Within DFT-PBE, Li2O2Pd (Immm, No. 71) is found to have a V/N of 10.9 Å3/atom. In experiments on it, the volume is 10.41 Å³/atom (diffraction).

Within DFT (LDA), AlB2-type HfB2 (P6/mmm) (at 10 GPa) is found to have a V/N of 9.2 Å3/atom. Experiment gives HfB2 (P6/mmm) at ambient pressure a volume of 9.90 Å³/atom (diffraction).

Within DFT-PBEsol, cubic perovskite CaCsF3 (Pm-3m, No. 221) is found to have a V/N of 18.1 Å3/atom.

rhombohedral LaOF (R-3m) was studied in PET-OMAD-S (machine-learned potential), where its V/N equals 16.3 Å3/atom. Measurements on it find a volume of 15.96 Å³/atom (diffraction).

ordered Ga0.75Al0.25Sb (P-4m2, No. 115) was studied in PET-OMAD-S (machine-learned potential), where its V/N equals 28.7 Å3/atom.

Within DFT-PBEsol, N3Na (R-3m, No. 166) (pressurized to 2.5 GPa) is found to have a V/N of 13.4 Å3/atom.

Within EAM (force field), Cu3Pt (Pmmm, No. 47) (remark: doubtful: it relaxed to a cell whose proportions differ from the given one's by over 8%) is found to have a V/N of 11.9 Å3/atom.

BN (F-43m) (at 6 GPa) was studied in DFT-PBE, where its V/N equals 5.9 Å3/atom. When BN (F-43m) at ambient pressure is measured, the volume is 5.91 Å³/atom (diffraction).

GePdSi (I-4m2, No. 119) was studied in DFT-PBEsol, where its V/N equals 16.8 Å3/atom.

rock-salt AgCl (Fm-3m) was studied in DFT-PBEsol, where its V/N equals 20.2 Å3/atom. In the lab, it shows a volume of 21.33 Å³/atom (diffraction).

Within WC, ordered Ga0.5Al0.5P (P-4m2, No. 115) ((001) in-plane biaxial strain of +2%) is found to have a V/N of 21.0 Å3/atom.

Al2Mo (P6/mmm, No. 191) was studied in DFT-PBEsol, where its V/N equals 14.9 Å3/atom.